Computed values

DFT-PBEsol predicts that Na₂O₂Sr in P-3m1, no. 164 has a lattice constant a of 3.741 Å, a lattice constant c of 6.175 Å, a density of 3.674 g/cm³, a mean distance to the nearest neighbour of 2.377 Å and a mean distance from Na to its 7 nearest neighbours of 2.503 Å.
DFT-r2SCAN gives hexagonal TeZn in P6₃mc, no. 186 (uniaxially strained by -0.75% along [11-20]) a volume of 28 Å³/atom. When unstrained TeZn (P63mc) is measured, the volume is 27.59 Å³/atom (diffraction).
DFT-r2SCAN predicts that KPZn in P6₃/mmc, no. 194 (remark: without LO-TO splitting) has a highest zone-center phonon of 324 cm-1.
r2SCAN+D3(BJ) predicts that LaAuAs in P63/mmc has a density of states within about 0.2 eV of the Fermi level of 0.776 states/eV per atom.
MS2 gives ordered Mg₀.₇₅Zn₀.₂₅O in P4/nmm, no. 129 a calculated smallest direct gap of 3.804 eV.
DFT-r2SCAN predicts that CdRh₅ in P4/mmm, no. 123 (remark: without LO-TO splitting) has a highest zone-center phonon of 232 cm-1.
PET-OMat-S (machine-learned potential) predicts that InGaS2Te in Cc has a shear modulus (Hill average) of 12.46 GPa, a Young's modulus (Hill average) of 31.08 GPa, a highest zone-centre vibration of the computed cell of 360.8 cm⁻¹, an energy of mixing from Ga2S2Te and In2S2Te in the Cc structure of 8.527 meV/atom, a Poisson's ratio (Hill average) of 0.247 and a longitudinal speed of sound in a polycrystal of 2.979 km/s.
PET-OMAD-S (machine-learned potential) predicts that MgPdSn in F-43m, no. 216 has a formation energy of -0.6 eV/atom.
DFT-PBEsol predicts that SSeTe₄Zn₆ in I222, no. 23 has a lowest optical phonon at the zone centre (negative if imaginary) of 43.67 cm⁻¹.
DFT (LDA) predicts that FeMgPt₂ in P4/mmm, no. 123 (under biaxial strain of +1% in the (001) plane) has a magnetic moment of 0.9 μB/atom.
PET-MAD-S 1.6 (machine-learned potential) gives SrAl2C2 in P-3m1 (remark: without LO-TO splitting) a highest zone-center phonon of 588 cm-1.
MACE-MPA-0 (machine-learned potential) gives C₃NbTa₄W in P3m1, no. 156 an elastic constant C44 of 77.55 GPa, a Poisson's ratio (Hill average) of 0.326, a longitudinal speed of sound in a polycrystal of 5.354 km/s, a transverse speed of sound in a polycrystal of 2.724 km/s and an elastic Debye temperature of 380.3 K.
PBEsol+D3 predicts that CaMg5P4 in P-3m1 has a formation energy of -0.8 eV/atom.
DFT-PBEsol predicts that rhombohedral Al4C3 in R-3m (+1.12% shear strain between [1-100] and [0001]) has a static dielectric constant of 17.
DFT-HSE06 gives Ga₃NP₂ in C222, no. 21 (in the Al₃NP₂ lattice) a calculated smallest direct gap of 0.974 eV.
PET-OMAD-S+D3(BJ) (machine-learned potential) predicts that As₇BGa₅In in R3m, no. 160 (uniaxially strained by +3% along [0001]) (remark: without LO-TO splitting) has a highest zone-center phonon of 608 cm-1.
DFT-PBEsol gives ScCu5 in P6/mmm a lowest optical phonon at the zone centre (negative if imaginary) of 41.23 cm⁻¹, a resistivity from phonons at 300 K (in the basal plane) of 20.14 μΩ cm, a resistivity from phonons at 300 K (along c) of 7.902 μΩ cm, an electron-phonon coupling constant λ of 0.355 and an electrons' mean free path at 300 K of 7.820 nm.
r2SCAN+D3(BJ)-ATM gives Ba₂O₆TaTl in Fm-3m, no. 225 a lowest optical phonon at the zone centre (negative if imaginary) of -87.82 cm⁻¹, a mean electronic relative permittivity of 4.823, a long-wavelength refractive index (mean over directions) of 2.196 and a birefringence (extraordinary less ordinary index) of 0.000.
DFT-PBEsol gives ZrNbGaC in P-6m2 (remark: without LO-TO splitting) a highest zone-center phonon of 615 cm-1.
DFT-HSE06 gives As₂BaCu₂ in P4/nmm, no. 129 (strained +3.6% in shear between [001] and [100]) a calculated band gap of 0.0 eV.
HSEsol predicts that BGa₂N₂P in Imm2, no. 44 (uniaxially strained by +1% along [001]) has a calculated band gap of 2.0 eV.
DFT-HSE06 gives Ca₄O₁₃Sc₆ in I-43m, no. 217 a lowest optical phonon at the zone centre (negative if imaginary) of 59.49 cm⁻¹.
BEEF-vdW gives B8 AlAs (uniaxially strained by +1% along [0001]) (remark: without LO-TO splitting) a highest zone-center phonon of 376 cm-1. In the lab, unstrained AlAs (zinc blende, F-43m) shows a highest zone-centre phonon of 363 cm⁻¹ (Raman).
DFT-PBEsol predicts that AgCuPS4 in I-4 (-4.5% biaxial strain in the (001) plane) has a calculated band gap of 0.0 eV.
BLYP predicts that Li5InF8 in I-4m2 (remark: doubtful: it includes the strain energy of another functional's geometry) has a formation energy of -2.9 eV/atom.
DFT-HSE06 predicts that AlCuRu₂ in R-3m, no. 166 has a volume of 13 Å³/atom.
DFT-PBEsol gives CaNi3ZnAl in P2/m a lowest optical phonon at the zone centre (negative if imaginary) of 118.7 cm⁻¹, an electron-phonon coupling constant λ of 0.242 and an electrons' mean free path at 300 K of 8.943 nm.
vdW-DF-cx gives ordered Al₀.₅In₀.₅N in P-4m2, no. 115 an energy of mixing from AlN and InN in the F-43m structure of 56.29 meV/atom.
DFT (LDA) predicts that Cu2ZnAl in Fm-3m (on the lattice of Ir2ZnAl) has a density of states within about 0.2 eV of the Fermi level of 0.178 states/eV per atom and a mean Fermi velocity of 14.08 10⁵ m/s.
DFT-PBEsol predicts that Au₂BiNa₄P in Amm2, no. 38 has a lowest optical phonon at the zone centre (negative if imaginary) of 40.14 cm⁻¹.
DFT-PBEsol gives TiSi4TaC6 in P3m1 (+2.4% biaxial strain in the (10-10) plane) (remark: doubtful) an electron-phonon coupling constant λ of 0.569 and an electrons' mean free path at 300 K of 3.009 nm.
DFT-r2SCAN predicts that NbPt₃ in Pm-3m, no. 221 (+1% biaxial (001) strain at constant perpendicular cell length) has a lowest optical phonon at the zone centre (negative if imaginary) of 92.09 cm⁻¹.